Ba3TiO5 (space group I4/mcm) by LDA => lowest zone-centre optic mode frequency (negative when imaginary) -67.70 cm-1
C₂SiTi (space group P3m1) by LDA (remark: doubtful) => directionally averaged hole effective mass (harmonic mean) 1.875 mₑ
MnPS3 (space group C2/m), -4.5% uniaxial strain along [100] by HSE03 => calculated bandgap energy 2.4 eV; vs lab value: unstrained MnPS3 (C2/m): band gap = 3.0 eV
O₂Ti-II, -0.5% [001] uniaxial strain by PBEsol (remark: without LO-TO splitting) => maximum zone-center phonon frequency (no LO-TO splitting) 807 cm-1; vs lab value: unstrained O2Ti (rutile, P42/mnm): highest zone-centre phonon = 826 cm⁻¹ (Raman-active B2g mode)